First-principles data

We ran DFT (PBEsol) on a (11$\bar{2}$0)-oriented layered lithium cobalt oxide surface (7.0-Å-thick slab) and found that its surface formation energy is 2.4 J/m2. We ran DFT (PBE) on a (110)-oriented pyrite iridium oxide surface (5.2-Å-thick slab) (remark: doubtful: the cells may differ in a second way, such as a distortion that only some of them made, so their differences needn't come from the stated change) and found that its D(E) averaged from about 0.2 eV below to about 0.2 eV above E$_F$ is 0.412 states/eV per atom. When cobalt gallate (I4$_1$/amd) is calculated with DFT (PBE), the highest spin moment of any atom is 2.538 Bohr magnetons. When cubic strontium titanate is calculated with DFT (PBE), the cell volume per atom is 12 Å³/atom. In experiments on SrTiO3 (Pm-3m), the volume is 11.91 Å³/atom (diffraction). We ran DFT (PBE) on a (100)-oriented PdNi$_2$ surface (Immm) (6.6-Å-thick slab) and found that its magnetic moment per atom is 0.6 μB per atom. When a (11$\bar{2}$0)-oriented GaAlB$_2$N$_4$ surface (P3m1) (4.3-Å-thick slab) is calculated with AM05 (remark: doubtful: it includes the strain energy of another functional's geometry), the surface formation energy is 1.5 J/m2. We ran PBE+D3(BJ) on the (110) surface of SrCa2F6 (Immm) (13.0 Å film) and found that its ionization energy is 7.8 eV. We ran DFT (PBEsol) on face-centered cubic potassium and found that its D(E) averaged from about 0.4 eV below to about 0.4 eV above E$_F$ is 0.795 states/eV per atom, its direction-averaged Drude plasma frequency is 4.228 eV and its direction-averaged resistivity scaling figure of merit (ρ$_{0λ}$) is 21.81 10⁻¹⁶ Ω m². In experiments on K (Im-3m), the plasma energy is 3.94 eV (from optical plasma edge, core polarisation neglected). When P substituting for S in lead(IV) sulfide (I4/mcm) (1 out of 16) is calculated with DFT (PBEsol) (remark: doubtful), the energy of substitution is 0.8 eV. We ran rev-vdW-DF2 on a freestanding sheet of Y$_2$C$_2$IBr (remark: doubtful) and found that its electron work function is 4.4 eV. We ran PET-MAD-S 1.6 (machine-learned potential) on a neutral O vacancy (next to 2 Mo) in MoO3 (Pnna) (32-atom cell, Mo-rich) and found that its formation energy E$_f$ is 1.1 eV. When Te substituting for Sb in InAlPSb (R3m) (1 out of 7) is calculated with DFT (PBE), the D(E) averaged from about 0.4 eV below to about 0.4 eV above E$_F$ is 0.151 states/eV per atom. We ran DFT (PBEsol) on the (11-20) surface of NiCoO2 (R-3m) (5.6 Å film) and found that its D(E) averaged from about 0.2 eV below to about 0.2 eV above E$_F$ is 0.859 states/eV per atom. When RuB2 (Pmmn) is calculated with MACE-MPA-0 (machine-learned potential), the formation energy from the elements is -0.3 eV per atom. We ran vdW-DF-C09 on Mg$_4$Zn$_2$S$_3$Te$_3$ (Cm) and found that its CBM effective mass is 0.21 m₀. When a (11$\bar{2}$0)-oriented MgCd$_2$PAs surface (P3m1) (8.4-Å-thick slab) is calculated with revPBE, the calculated energy gap is 0.2 eV. When the (001) surface of ZnSeO4 (P2/c) (9.6 Å film) is calculated with WC (remark: doubtful: it includes the strain energy of another functional's geometry), the surface formation energy is 0.0 J/m2. When a (110)-oriented W$_2$Mo surface (Cmme) (6.4-Å-thick slab) is calculated with PET-MAD-S 1.6 (machine-learned potential), the surface formation energy is 3.6 J/m2. We ran MACE-MPA-0 (machine-learned potential) on neutral antisite Ga on the In sublattice (site 2 of 2) in Sc$_2$In$_2$GaN$_5$ (R3m) (pure-element reservoirs, 30-atom supercell) and found that its formation energy E$_f$ is -0.4 eV. We ran DFT (PBE) on Mo substituting for Ti (site 2 of 2) in HfWTi$_2$O$_8$ (Cmm2) (1 out of 4) (remark: doubtful) and found that its net spin magnetic moment per cell is 2.245 Bohr magnetons and its highest spin moment of any atom is 0.604 Bohr magnetons. We ran r2SCAN meta-GGA on Cd$_2$MgZn$_3$O$_6$ (P1) and found that its cell volume per atom is 13 Å³/atom. When a freestanding sheet of BiSb$_3$Se$_2$Te$_4$ (Cm) (2 ML) is calculated with PBE+D3(BJ), the electron affinity is 4.4 eV. When a (010)-oriented tantalum pentoxide surface (Cmmm) (19.7-Å-thick slab) is calculated with HSE06@PBE, the calculated minimum vertical band gap is 3.788 eV. When bulk Ta2O5 (Amm2) is measured, the band gap is 4.0 eV (powder, diffuse reflectance). When a (010) surface slab of PdIn$_2$ (thickness ≈ 7 Å, indexed as {100} in the underlying tetragonal cell, Au substituted for the outermost In) is calculated with DFT (PBEsol), the electron work function is 4.9 eV.